[r2SCAN] LiBa3LaSi2N6 (No. 9): volume per atom = 17.6 Å3/atom
[r2SCAN] Hf3TaOs2N (No. 227): volume per atom = 16.2 Å3/atom
[r2SCAN+U] CrV3MoO12 (No. 5): volume per atom = 11.8 Å3/atom
[HSE06] BaRu(SO4)2 (No. 12): volume per atom = 14.2 Å3/atom
[r2SCAN] Mg12Zn7Al2 (No. 147): volume per atom = 18.6 Å3/atom
[r2SCAN+rVV10] CuAlSiTe4 (No. 82): volume per atom = 29.1 Å3/atom
[r2SCAN] Y4GaTe3 (No. 217): volume per atom = 28.9 Å3/atom
[r2SCANh] Na2BiCu4O8 (Ibam): volume per atom = 12.1 Å3/atom
[r2SCAN+rVV10] Li7TaO6 (No. 146): volume per atom = 9.1 Å3/atom
[r2SCAN+rVV10] K2AgVSe4 (No. 70): volume per atom = 28.6 Å3/atom [expt.: volume = 28.67 Å³/atom (diffraction)]
[r2SCAN] HgBe7Te8 (No. 5): volume per atom = 24.0 Å3/atom
[r2SCAN] Ni8Zn3In3Sn10 (R3m): volume per atom = 18.7 Å3/atom
[r2SCAN] LiBiSc2Mo6O24 (No. 4): volume per atom = 17.3 Å3/atom
[r2SCAN+rVV10] CsZr2I5 (No. 2): volume per atom = 38.1 Å3/atom
[r2SCAN] Zn2Ti5N4 (No. 164): volume per atom = 11.2 Å3/atom
[r2SCAN+rVV10] Li3ScO3 (No. 1): volume per atom = 9.3 Å3/atom
[PBEsol] Zr3Si2C2 (No. 164): volume per atom = 15.5 Å3/atom
[r2SCAN+rVV10] Na4Pt5H2 (No. 128): volume per atom = 15.6 Å3/atom
[r2SCAN+rVV10] NaSnP (No. 186): volume per atom = 25.1 Å3/atom
[r2SCANh] Ag14In7Ga6SbO28 (No. 147): volume per atom = 13.6 Å3/atom
[r2SCAN+rVV10] Rb2PtGe2 (No. 2): volume per atom = 29.0 Å3/atom
[r2SCAN] ZrTeO5 (C2/c): volume per atom = 12.6 Å3/atom
[r2SCAN] Ta7N9 (No. 12): volume per atom = 11.2 Å3/atom
[r2SCAN] YScS3 (No. 70): volume per atom = 23.4 Å3/atom